Calculated properties

As measured, WRbF6 (phase not stated) has a formation enthalpy of -2236 kJ/mol, or -2.897 eV/atom (single crystal). PBE predicts that WRbF6 [P42/mcm] has an E_f of -2.74 eV per atom.
r²SCAN predicts that CrTiAs [I4/mmm] has an E_f of -0.63 eV per atom.
Experimentally, Ni2Si (Pnma) has a density of 7.4 g/cm³ (300 K). r²SCAN predicts that Ni2Si [I4/mcm] has a ρ_calc of 7.25 g cm⁻³, an energy relative to competing phases of 161 meV atom⁻¹, a cohesion energy of 5.03 eV per atom and a density of states at the Fermi energy of 0.28 per eV per atom.
HSE06 predicts that Bi2Au3NaRb2 [P21/m] has a calculated direct gap E_g^dir of 1.00 eV.
r2SCAN+rVV10 gives Pt3Tl2SeS3 [P-1] a volume of 21.7 Å³/atom.
r²SCAN predicts that Ti4KCO4 [R-3m] has an E_f of -2.31 eV per atom.
r²SCAN gives NbRh2Sb [I4/mmm] a calculated band gap of 0.00 eV.
r2SCAN+U gives FeCsO2 [Immm] an E_f of -1.63 eV per atom.
r²SCAN predicts that EuCoO2 [P4/mmm] has a ρ_calc of 8.21 g cm⁻³, an energy relative to competing phases of 147 meV atom⁻¹, a cohesion energy of 5.28 eV per atom and a density of states at the Fermi energy of 1.08 per eV per atom.
HSE06 predicts that Th3Bi2O8I2 [R-3m] has a calculated direct gap E_g^dir of 3.40 eV.
r2SCAN+rVV10 predicts that Li3TaS4 [Pmn21] has a volume of 21.4 Å³/atom.
Experimentally, Li2O2 (P63/mmc) has a highest zone-centre phonon of 790 cm⁻¹ (powder, Raman). r2SCAN, harmonic predicts that Li2O2 [P-6m2] has a frequency of the lowest-lying optic mode at the Brillouin-zone centre (r²SCAN, imaginary taken as negative) of 251 1/cm, a frequency of the top phonon branch at Γ at the r2SCAN level, ignoring LO-TO splitting of 841 1/cm, a lowest cell-doubling phonon frequency (r2SCAN, negative if imaginary) of 70 1/cm, a frequency of the most unstable phonon mode from r2SCAN (negative, or 0 if all modes are stable) of 0 1/cm, an ω_max (r2SCAN) of 843 1/cm and a mean vibrational frequency from the r²SCAN functional of 401 1/cm.
HSE06 gives Sn3MgCs2Ge [R3m] a calculated band gap of 0.90 eV.
PBE gives VCu2KS4 [P-42m] an E_f of -0.81 eV per atom.
HSE06 gives TaLuPbSrO6 [R3] a calculated band gap of 4.26 eV.
r2SCAN, by a search for non-collinear orders gives MnTiN2 [P3m1] a M_tot (noncollinear) of 0.00 μB per formula unit.
PBE predicts that ThAlTe [I4/mmm] has a volume of 27.9 Å³/atom.
r2SCAN+rVV10 predicts that KH4Cl5 [P4/nbm] has a ρ_calc of 1.57 g cm⁻³ and a cohesion energy of 2.64 eV per atom.
HSE06 predicts that Pt3MgLi2O8 [R-3m] has a calculated band gap of 3.21 eV.
r2SCAN+rVV10 gives RbNiZn4Sb2 [P4/mmm] an E_f of -0.12 eV per atom.
PBE predicts that PdCs2 [P63/mmc] has a ρ_calc of 4.65 g cm⁻³ and a cohesion energy of 1.62 eV per atom.
In experiments on CoGeO3 (C2/c), the volume is 11.11 Å³/atom (diffraction). r2SCAN+U predicts that CoGeO3 [R-3] has a volume of 9.9 Å³/atom.
Experiment gives CdCO3 (R-3c) a formation enthalpy of -751 kJ/mol (298 K). r²SCAN gives CdCO3 [Pnma] an E_f of -1.47 eV per atom.
r2SCAN+U predicts that MoW2O6 [P42/mnm] has a max. atomic moment of 1.71 Bohr magnetons, a magnetisation μ_0M of 0.66 T and a min(E_non-FM) − E_FM of 18 meV per magnetic atom.
r²SCAN gives Zn3Au7K2 [P-6m2] an E_f of -0.27 eV per atom.
Experiment gives TiPbO3 (macedonite, P4mm) a formation enthalpy of -1198.7 kJ/mol (298.15 K). PBE predicts that TiPbO3 [P4122] has an E_f of -2.28 eV per atom.
r²SCAN predicts that Sr2IrNbO6 [R32] has a ρ_calc of 7.27 g cm⁻³ and a cohesion energy of 6.00 eV per atom.
r²SCAN gives CuMnH2 [P4/mmm] an E_f of 0.13 eV per atom.
r²SCAN predicts that CoTiP [Pnma] has a modulus of rigidity (G) of 142 GPa and a Young's modulus of elasticity of 352 GPa.
r2SCAN+rVV10 predicts that SnRb4SeCl4 [P21/m] has a volume of 34.0 Å³/atom.
PBE gives GdNiO3 [Pnma] a volume of 11.0 Å³/atom.
r²SCAN predicts that Ti3Ac2O9 [Cmmm] has a magnetization M of 0.00 μB per atom.